Computed values

Task: estimate the r2SCAN result for the 119Sn Mössbauer spectrum of CaPd5Sn (space group P4/mmm).
Answer: isomer shift at Sn nuclei (CaSnO$_{3}$ or SnO$_{2}$ standard) 1.62 mm/s, ΔE$_{Q}$(Sn) 0.45 mm/s, principal EFG component V$_{zz}$ at the Sn site -5.38 ×10²¹ V/m² and η of the EFG at Sn 0.00

Q: What does r2SCAN give for Hf$_{2}$RuB$_{2}$ (space group P4/mbm)?
A: The theoretical band gap with SOC is 0.00 eV.

Q: What does r2SCAN+rVV10 give for Rb3La3US8 (space group R-3m, rhombohedral)?
A: The electron effective mass is 3.00 m_0.

Task: estimate the r2SCAN+U result for MgCrP$_{2}$O$_{7}$ (space group P2$_{1}$/c).
Answer: first-neighbor distance r(P–O) 1.49 Å, first-neighbor distance r(Mg–O) 1.94 Å and first-neighbor distance r(Cr–O) 2.00 Å

Q: What does r2SCAN give for Ca4Au3Sn (space group R-3m)?
A: The interband part of Im ε(ω) at a photon energy of 0.5 eV is 28, the interband part of Im ε(ω) at a photon energy of 0.75 eV is 21, the interband part of Im ε(ω) at a photon energy of 1 eV is 47, the interband part of Im ε(ω) at a photon energy of 1.25 eV is 46, the interband part of Im ε(ω) at a photon energy of 1.5 eV is 19 and the interband part of Im ε(ω) at a photon energy of 2 eV is 7.5.

Task: estimate the GW (G0W0 from r2SCAN) result for YOF (space group Pnma).
Answer: theoretical lowest direct bandgap 8.04 eV, Z factor at the valence band edge 0.78, spectral weight of the quasiparticle peak at the CBM 0.86, theoretical band gap with SOC 8.04 eV and theoretical direct band gap with SOC 8.04 eV
Experiment gives YOF (R-3m) a band gap of 7.2 eV (powder).

Q: What does r2SCAN+rVV10 give for 3R-MoTe$_{2}$ (space group R3m)?
A: The average Bader volume of Mo is 16.1 Å^3 and the average Bader volume of Te is 30.7 Å^3.

Task: estimate the r2SCAN result for Zr3GeN2 (space group P63/mmc).
Answer: CIELAB lightness 86, a* (CIELAB colour) -1, b* 6 and chroma in the CIE L*a*b* colour space 6

Task: estimate the r2SCAN result for Sr$_{2}$Cu$_{2}$S$_{3}$ (space group C2/m).
Answer: principal EFG component V$_{zz}$ at the Sr site 6.22 ×10²¹ V/m², η of the EFG at Sr 0.06, size of the Sr NMR quadrupolar coupling C$_{Q}$ 45.9 MHz, highest nuclear quadrupole resonance frequency of strontium 7.64 MHz, principal EFG component V$_{zz}$ at the Cu site 2.33 ×10²¹ V/m² and η of the EFG at Cu 0.02

Q: What does r2SCAN give for Ca2Pt7AlSi3 (space group I-4m2)?
A: The resistivity–mean free path product along the worst axis is 104 ×10⁻¹⁶ Ω m².

Q: What does r2SCAN give for Ce$_{4}$AmN$_{5}$ (space group I4/mmm)?
A: The resistivity–mean free path product along the worst axis is 34.0 ×10⁻¹⁶ Ω m² and the transport spin polarization is -38 %.

Q: What does r2SCAN give for La$_{2}$MnNiGe$_{4}$ (space group Amm2) (remark: metallic, and in good metals electrons carry most of the heat)?
A: The Pugh's ductility index (B/G) is 2.15, the v$_{l}$ is 4.46 km/s, the transverse speed of sound is 2.39 km/s, the mean acoustic wave velocity is 2.67 km/s, the Θ$_{D}$ is 291 K and the minimum lattice thermal conductivity κ$_{min}$ is 0.69 W m⁻¹ K⁻¹.

Task: estimate the r2SCAN result for CaPtF$_{6}$ (space group P$\bar{3}$1c).
Answer: first-neighbor distance r(Pt–F) 1.94 Å and first-neighbor distance r(Ca–F) 2.27 Å

Q: What does r2SCAN+rVV10 give for YMgInSe$_{3}$ (space group Cmcm)?
A: The electron effective mass is 0.59 m_0.

Q: What does r2SCAN give for ScZr$_{2}$Fe$_{4}$Ge$_{4}$ (space group Immm)?
A: The largest sphere-integrated spin magnetic moment is 2.45 Bohr magnetons and the energy by which the best altermagnetic configuration is favored over the best non-altermagnetic one is -133 meV per magnetic atom.

Q: What does r2SCAN give for Mg4NbRh5 (space group P4/mmm)?
A: The average Bader volume of Mg is 5.2 Å^3, the average Bader volume of Nb is 12.7 Å^3 and the average Bader volume of Rh is 23.6 Å^3.